First-principles data

Calculations on Rb2V3O8 (P4bm) with r2SCAN+U (remark: without LO-TO splitting) yield a top optical phonon of 1012 cm⁻¹. Calculations on WO3 (P21/c) with r2SCANh (remark: without LO-TO splitting) yield a top optical phonon of 1095 cm⁻¹. Calculations on Zn3BeS4 (I-42m) with r²SCAN (remark: without LO-TO splitting) yield a top optical phonon of 512 cm⁻¹. With r2SCANh, we obtain for Sr3Sn2O7 (Cmcm) (remark: without LO-TO splitting) a top optical phonon of 788 cm⁻¹. Calculations on K2Ti4O9 (C2/m) with HSE06 (remark: without LO-TO splitting) yield a top optical phonon of 951 cm⁻¹. Calculations on Na2ZnGeO4 (Pc) with r2SCANh (remark: without LO-TO splitting) yield a top optical phonon of 792 cm⁻¹. Calculations on ScSbTe3 (R3m) with r2SCAN+rVV10 (remark: without LO-TO splitting) yield a top optical phonon of 240 cm⁻¹. Calculations on GdScO3 (Pnma) with r²SCAN (remark: without LO-TO splitting) yield a top optical phonon of 663 cm⁻¹. When it is measured, the highest zone-centre phonon is 669 cm⁻¹ (single crystal, polarized Raman scattering at room temperature).